{"formula": "MgS", "sg": "P63mc", "case": "starting from the P63mc structure", "experiment": "MgS (Fm-3m): highest zone-centre phonon 240 cm⁻¹ (infrared spectroscopy)", "xc": "PET-OMAD-S (machine-learned potential)", "remark": "without LO-TO splitting", "highest zone-center phonon frequency [cm-1]": 403}
{"formula": "Hf2GeSiO8", "sg": "C2/m", "xc": "SevenNet-0+D3(BJ) (machine-learned potential)", "remark": "without LO-TO splitting", "highest zone-center phonon frequency [cm-1]": 822}
{"formula": "Ca4Ru", "sg": "Pm-3m", "xc": "LDA", "remark": "without LO-TO splitting", "highest zone-center phonon frequency [cm-1]": 221}
{"formula": "CaAgSeI", "sg": "R-3m", "case": "with the lattice vectors of CaAgTeI", "xc": "r2SCAN+D3(BJ)", "remark": "without LO-TO splitting", "highest zone-center phonon frequency [cm-1]": 219}
{"formula": "CdHe2TiF6", "sg": "Fm-3m", "xc": "HSE06", "remark": "without LO-TO splitting", "highest zone-center phonon frequency [cm-1]": 664}
{"formula": "CaGa2O4", "sg": "P21", "xc": "r2SCAN", "remark": "without LO-TO splitting", "highest zone-center phonon frequency [cm-1]": 787}
{"formula": "RbZn2BO3Cl2", "sg": "R32", "xc": "PBEsol", "remark": "without LO-TO splitting", "highest zone-center phonon frequency [cm-1]": 1250}
{"formula": "In4AlN5", "sg": "R3m", "xc": "PET-OMAD-S (machine-learned potential)", "remark": "without LO-TO splitting", "highest zone-center phonon frequency [cm-1]": 737}
{"formula": "Cd3HgS2Te2", "sg": "P3m1", "case": "+2% uniaxial strain along [0001], other dimensions held", "xc": "PBEsol", "remark": "without LO-TO splitting", "highest zone-center phonon frequency [cm-1]": 265}
{"formula": "LaPtP", "sg": "P-6m2", "xc": "HSE06", "remark": "without LO-TO splitting", "highest zone-center phonon frequency [cm-1]": 261}
{"formula": "Pb6SSe5", "sg": "C2/m", "case": "-1% biaxial strain in the (100) plane", "xc": "r2SCAN", "remark": "without LO-TO splitting", "highest zone-center phonon frequency [cm-1]": 169}
{"formula": "AgScSe2", "sg": "I-42d", "xc": "PBEsol", "remark": "without LO-TO splitting", "highest zone-center phonon frequency [cm-1]": 280}
{"formula": "Ba2AuCuAl6", "sg": "R-3m", "xc": "PBEsol", "remark": "without LO-TO splitting", "highest zone-center phonon frequency [cm-1]": 453}
{"formula": "LuOsSi3", "sg": "I4mm", "xc": "HSE06", "remark": "without LO-TO splitting", "highest zone-center phonon frequency [cm-1]": 448}
{"formula": "CdZn4Te5", "sg": "R3m", "xc": "HSE06", "remark": "without LO-TO splitting", "highest zone-center phonon frequency [cm-1]": 196}
{"formula": "SnZr3S8", "sg": "C2/m", "xc": "rVV10", "remark": "without LO-TO splitting", "highest zone-center phonon frequency [cm-1]": 331}
{"formula": "Na2LaBiS4", "sg": "P2/m", "xc": "PBEsol", "remark": "without LO-TO splitting", "highest zone-center phonon frequency [cm-1]": 259}
{"formula": "HgPbS2", "sg": "P-4m2", "case": "1 GPa", "xc": "r2SCAN", "remark": "without LO-TO splitting", "highest zone-center phonon frequency [cm-1]": 259}
{"formula": "PtCo2Al", "sg": "I-4m2", "xc": "EAM (force field)", "remark": "without LO-TO splitting", "highest zone-center phonon frequency [cm-1]": 314}
{"formula": "Au2ZnGe", "sg": "Fm-3m", "xc": "PBEsol", "remark": "without LO-TO splitting", "highest zone-center phonon frequency [cm-1]": 113}
{"formula": "RuNbCN", "sg": "Amm2", "xc": "PBEsol", "remark": "without LO-TO splitting", "highest zone-center phonon frequency [cm-1]": 693}
{"formula": "In4Sn2TeS", "sg": "I-4", "xc": "r2SCAN", "remark": "without LO-TO splitting", "highest zone-center phonon frequency [cm-1]": 211}
{"formula": "HfNi3", "sg": "Pm-3m", "xc": "SOGGA", "remark": "without LO-TO splitting", "highest zone-center phonon frequency [cm-1]": 250}
{"formula": "TiVRu2Si4", "sg": "P4/mmm", "xc": "r2SCAN", "remark": "without LO-TO splitting", "highest zone-center phonon frequency [cm-1]": 387}
{"formula": "InAl2As3", "sg": "I-4m2", "case": "with the lattice vectors of InAl2P3", "xc": "MACE-MPA-0 (machine-learned potential)", "remark": "without LO-TO splitting", "highest zone-center phonon frequency [cm-1]": 385}
{"formula": "LaAgCdAs2", "sg": "P3m1", "xc": "r2SCAN", "remark": "without LO-TO splitting", "highest zone-center phonon frequency [cm-1]": 180}
{"formula": "Co2NiMgN", "sg": "P4/mmm", "xc": "PBEsol", "remark": "without LO-TO splitting", "highest zone-center phonon frequency [cm-1]": 592}
{"formula": "Ta2Au", "sg": "P4/nmm", "xc": "EAM (force field)", "remark": "doubtful: it relaxed to a cell whose proportions differ from the given one's by over 8%; without LO-TO splitting", "highest zone-center phonon frequency [cm-1]": 140}
{"formula": "Ca4SeTe3", "sg": "Cmmm", "xc": "WC", "remark": "without LO-TO splitting", "highest zone-center phonon frequency [cm-1]": 240}
{"formula": "TiNiP", "sg": "P-6m2", "xc": "PBEsol", "remark": "without LO-TO splitting", "highest zone-center phonon frequency [cm-1]": 471}
{"formula": "SiC", "sg": "I212121", "case": "20 GPa", "experiment": "SiC (3-layer polytype, F-43m) at ambient pressure: highest zone-centre phonon 795 cm⁻¹ (Raman)", "xc": "PBEsol", "remark": "without LO-TO splitting", "highest zone-center phonon frequency [cm-1]": 1016}
{"formula": "Cs2KCo3Se6", "sg": "C2/m", "case": "under biaxial strain of +1.2% in the (100) plane", "xc": "HSE06", "remark": "without LO-TO splitting", "highest zone-center phonon frequency [cm-1]": 287}